r²SCAN+U gives rutile chromium dioxide in P4<sub>2</sub>/mnm, no. 136 a formation energy of -2.1 eV per atom. When it is measured, the formation enthalpy is -598 kJ/mol (298 K).
r2SCAN meta-GGA predicts that tetragonal dimanganese antimonide has a formation energy of -0.2 eV per atom. As measured, it has a formation enthalpy of -7.8 kcal/mol, or -0.113 eV/atom (298 K).
BEEF-vdW gives D022 niobium trialuminide in I4/mmm, no. 139 a formation energy of -0.4 eV per atom.
OFR2 gives Hg<sub>3</sub>AsS<sub>4</sub>Br in P6<sub>3</sub>mc, no. 186 a formation energy of -0.3 eV per atom.
r2SCAN meta-GGA predicts that Ni3Sn-type lanthanum trialuminide has a formation energy of -0.5 eV per atom. In experiments on it, the formation enthalpy is -176 kJ/mol, or -0.456 eV/atom (powder, direct calorimetry).
HSEsol predicts that sodium metasilicate in Cmc2<sub>1</sub>, no. 36 has a formation energy of -2.5 eV per atom. As measured, Na2SiO3 (Cmc21) has a formation enthalpy of -1554.9 kJ/mol, or -2.6859 eV/atom (298 K).
PBE+D3 predicts that CaPtO3 in Cmcm has a formation energy of -1.6 eV per atom.
HSE06, corrected for spin-orbit coupling predicts that A15 Nb<sub>3</sub>Au has a formation energy of -0.1 eV per atom.
MACE-MPA-0 (a learned potential that was trained on PBE), at its own relaxed structure and not DFT's gives orthorhombic barium hydride a formation energy of -0.5 eV per atom. Measurements on BaH2 (Pnma) find a formation enthalpy of -172 kJ/mol, or -0.594 eV/atom (α, PbCl2 type, 298 K).
HSE06 hybrid DFT predicts that calcium silicon nitride in Pbca, no. 61 has a formation energy of -1.3 eV per atom.
HSE06 hybrid DFT gives lithium perchlorate in Pnma, no. 62 a formation energy of -0.6 eV per atom. Experimentally, it has a formation enthalpy of -380.7 kJ/mol (298 K).
PBE+D3 predicts that LaTi<sub>2</sub>Al<sub>20</sub> intermetallic in Fd-3m, no. 227 has a formation energy of -0.2 eV per atom.
LAK predicts that Y<sub>5</sub>Pb<sub>3</sub> intermetallic in P6<sub>3</sub>/mcm, no. 193 has a formation energy of -0.6 eV per atom. Measurements on it find a formation enthalpy of -518.4 kJ/mol (high-temperature direct synthesis calorimetry).
r²SCAN+D4 gives Ba6Ge25 in P4132 a formation energy of -0.3 eV per atom.
revPBE gives cyanospinel potassium tetracyanocadmate a formation energy of -0.1 eV per atom.
BLYP gives ZrSeS in P3m1, no. 156 (remark: it relaxed far from the starting structure) a formation energy of -1.5 eV per atom.
r²SCAN+rVV10 predicts that A15 Ti<sub>3</sub>Ir in Pm-3n, no. 223 has a formation energy of -0.6 eV per atom.
vdW-DF2 gives FeSi-type rhenium monosilicide a formation energy of 0.0 eV per atom. Experiment gives ReSi (P213) a formation enthalpy of -42.6 kJ/mol, or -0.221 eV/atom (298 K).
DFT-LDA predicts that cubic thallic oxide has a formation energy of -0.9 eV per atom. As measured, Tl2O3 (Ia-3) has a formation enthalpy of -394.6 kJ/mol (Mn2O3 type (D5_3), 298 K).
MS2 gives layered LCO in R-3m, no. 166 a formation energy of -1.8 eV per atom. When it is measured, the formation enthalpy is -678.1 kJ/mol, or -1.757 eV/atom (powder, 298 K, high-temperature oxide melt drop solution calorimetry).
MS2 predicts that IrGe in Pnma has a formation energy of -0.3 eV per atom. As measured, it has a formation enthalpy of -66.2 kJ/mol (by direct synthesis calorimetry).
optB86b-vdW predicts that 9R-barium ruthenate has a formation energy of -2.0 eV per atom.
revPBE gives wulfenite (lead(II) molybdate) a formation energy of -1.7 eV per atom. Experiment gives PbMoO4 (I41/a) a formation enthalpy of -1051.9 kJ/mol (wulfenite, 298.15 K).
rVV10 gives alpha-BiBO a formation energy of -2.3 eV per atom.